| Compound | Symmetry | System | Method | Remark | Result | measured |
|---|---|---|---|---|---|---|
| alpha-Ti | No. 194 | under uniaxial strain of +2% in the [0001] direction, other dimensions fixed | LDA | - | density of states within about 0.2 eV of the Fermi energy 1.159 states/eV per atom; mean magnitude of the group velocity on the Fermi surface 2.661 10⁵ m/s; energy difference ΔE with respect to the unstrained lattice 4.253 meV per atom; σ (uniaxial, tension positive) 3.887 GPa | - |
| KAgGa$_{2}$S$_{4}$ | No. 121 | - | AM05 | doubtful | directionally averaged hole effective mass (harmonic mean) 1.565 m_e | - |
| Zr$_{2}$Nb$_{2}$CN | No. 156 | - | PBEsol | - | average volume per atom 14.8 Å³/atom | - |
| MnFeB$_{2}$ | No. 38 | biaxially strained by +4.5% in the (001) plane, cell otherwise fixed | PBEsol | - | lowest optical phonon frequency at Γ (imaginary shown as negative) 216.9 cm-1 | - |
| HfVSi2O7 | C2 | - | HSE06 | - | magnetic moment 0.27 μB/atom | - |
| Sc4Zn3Si | R-3m | - | r2SCAN | - | volumetric mass density 4.625 g/cm³; average nearest-neighbor distance 2.813 Å; unit cell dimension a 4.676 Å; unit-cell parameter c 22.98 Å; average nearest-neighbor distance at the 14-coordinate Si site 3.082 Å | - |
| Ta$_{3}$MoN$_{2}$ | No. 156 | - | WC | - | density of states within about 0.2 eV of the Fermi energy 0.494 states/eV per atom | - |
| HgZnSe$_{2}$ | No. 122 | - | r2SCAN | - | E$_{form}$ -0.54 eV/atom | - |
| LaSe$_{2}$Cl$_{2}$ | No. 12 | - | r2SCAN+D3(BJ) | - | average volume per atom 29.9 Å³/atom | - |
| CaNiSn | P4/nmm | - | r2SCAN | - | unit cell dimension a 4.444 Å; unit-cell parameter c 6.801 Å; volumetric mass density 5.376 g/cm³; average nearest-neighbor distance 2.740 Å | - |
| HfZrN | Pmn21 | - | PBEsol | - | E$_{form}$ -1.37 eV/atom | - |
| AgTeF$_{6}$ | No. 225 | biaxially strained by +2.4% in the (111) plane, cell otherwise fixed | PET-MAD-S 1.6 (machine-learned potential) | - | energy difference ΔE with respect to the unstrained lattice 5.269 meV per atom; direction-averaged in-plane stress σ$_{ip}$ (positive for tension) 1.608 GPa | - |
| Cs$_{2}$Zn$_{2}$SnTe$_{4}$ | No. 12 | - | MS0 | doubtful | average electron effective mass 0.33 m_e | - |
| Si$_{2}$SeS$_{3}$ | No. 5 | - | PET-OMAD-S+D3(BJ) (machine-learned potential) | - | bulk modulus K 30 GPa | - |
| Na$_{3}$Sr$_{3}$AsSb$_{2}$ | No. 189 | - | WC | - | average volume per atom 29.7 Å³/atom | - |
| Cu$_{2}$SbTe | No. 38 | - | MACE-MPA-0 (machine-learned potential) | - | Hill shear modulus 16.55 GPa; polycrystalline Young's modulus (Hill) 43.66 GPa; isotropic Poisson ratio (VRH) 0.319; aggregate compressional wave velocity V$_{P}$ 2.943 km s⁻¹; shear sound speed (polycrystalline) 1.516 km s⁻¹; Θ$_{D}$ (elastic) 181.2 K | - |
| LaPbSbO$_{6}$ | No. 149 | pressurized to 15 GPa | evGW0@PBEsol | - | calculated direct gap E$_{g}$,dir 4.424 eV | - |
| ZrFeRhGa | No. 216 | - | HSE06 | - | E$_{form}$ -0.53 eV/atom | - |
| CuAl$_{2}$PS$_{2}$ | No. 119 | - | PBEsol | - | calculated direct gap E$_{g}$,dir 1.082 eV | - |
| SrCaAg2Cu2Si4 | C222 | - | PBEsol | - | aggregate compressional wave velocity V$_{P}$ 5.380 km s⁻¹; shear sound speed (polycrystalline) 3.007 km s⁻¹; Θ$_{D}$ (elastic) 382.2 K | - |
| Li$_{2}$YScSeS$_{3}$ | No. 6 | - | PBEsol | - | average ε$_{∞}$ 7.003; n$_{∞}$ (orientational average) 2.646 | - |
| Na3MnH6 | R-3 | -1.2% biaxial strain in the (11-20) plane | PBEsol | without LO-TO splitting | maximum zone-center phonon frequency (no LO-TO splitting) 1814 cm-1 | - |
| ScAuOSe | No. 67 | - | PBEsol | - | Hill shear modulus 32.01 GPa; polycrystalline Young's modulus (Hill) 86.91 GPa; isotropic Poisson ratio (VRH) 0.358; aggregate compressional wave velocity V$_{P}$ 4.150 km s⁻¹; shear sound speed (polycrystalline) 1.954 km s⁻¹; Θ$_{D}$ (elastic) 256.2 K | - |
| Ra$_{3}$SrO$_{4}$ | No. 65 | - | PBEsol | - | average electron effective mass 0.51 m_e | - |
| Sr$_{2}$Ta$_{2}$O$_{7}$ | No. 63 | pressurized to 5 GPa | r2SCAN | - | unit cell dimension a 3.936 Å; lattice constant b 26.77 Å; unit-cell parameter c 5.642 Å; volumetric mass density 7.252 g/cm³; average nearest-neighbor distance 2.025 Å; shortest O–neighbor distance in the first coordination shell 1.848 Å | Sr2Ta2O7 (Cmcm): a = 3.938, b = 27.199, c = 5.693 Å (on the paper's own axes) |
| Pb$_{2}$GeSi$_{7}$ | No. 44 | - | PBEsol | - | Θ$_{D}$ (elastic) 325.2 K | - |
| Co2C | Pnnm | +2.4% uniaxial strain along [100], other dimensions held | MACE-MPA-0 (machine-learned potential) | - | energy difference ΔE with respect to the unstrained lattice 4.086 meV per atom; σ (uniaxial, tension positive) 5.855 GPa | - |
| KGaH2 | Cmcm | - | PBEsol0 | - | average volume per atom 17.6 Å³/atom | - |
| Ba2SrSO6 | Fm-3m | - | PET-OMAD-S (machine-learned potential) | - | average volume per atom 13.5 Å³/atom | - |
| BeCN$_{2}$ | No. 119 | (001) biaxial strain, ε = +3% | TASK | - | calculated energy band gap 4.94 eV | - |
| Li$_{2}$BaHfO$_{4}$ | No. 121 | - | PBEsol | - | directionally averaged hole effective mass (harmonic mean) 1.375 m_e; Hill shear modulus 29.10 GPa; polycrystalline Young's modulus (Hill) 77.24 GPa; elastic modulus C$_{11}$ 146.3 GPa; elastic modulus C$_{12}$ 57.04 GPa | - |
| MoSi2-type AlAu$_{2}$ | - | - | HSE06 | - | E$_{form}$ -0.33 eV/atom | AlAu2 (γ): formation enthalpy = -104.7 kJ/mol |